Simulation summary

formula & symmetry & measured & theory & computed band gap [eV] \\
\hline
MoO4Sc & P-1 & - & HSE06 & 1.92 \\
F8Mn3Tl2 & R-3m & - & r²SCAN+U & 3.15 \\
ordered Mg0.5Cd0.5Se & P-4m2 & - & DD-r²SCANH with spin-orbit coupling & 2.97 \\
Al2Cu2S3Se & C2 & - & DD-r²SCANH with spin-orbit coupling & 3.20 \\
BiGaO6Te & P-31c & BiGaO6Te (P312): band gap 3.49 eV (298 K, UV-vis diffuse reflectance) & HSE06 & 3.62 \\
MgSnP2 & I-42d & - & DD-RSH-CAM with spin-orbit coupling & 2.29 \\
CSY2 & R-3m & - & r²SCANh & 0.57 \\
ordered Mg0.8Zn0.2Se & R3m & - & DD-RSH-CAM with spin-orbit coupling & 3.83 \\
ordered Mg0.25Zn0.75O & Pm-3m & Mg0.25Zn0.75O (alloy, wurtzite, P63mc): band gap 3.8 eV (film, 300 K, optical absorption) & HSE06 & 3.09 \\
pyrochlore Lu2O7V2 & - & - & HSE06 & 2.06 \\
HfO4Sn & P2/c & - & HSE06 & 5.28 \\
In4SnTe8 & R3m & - & HSEsol & 0.00 \\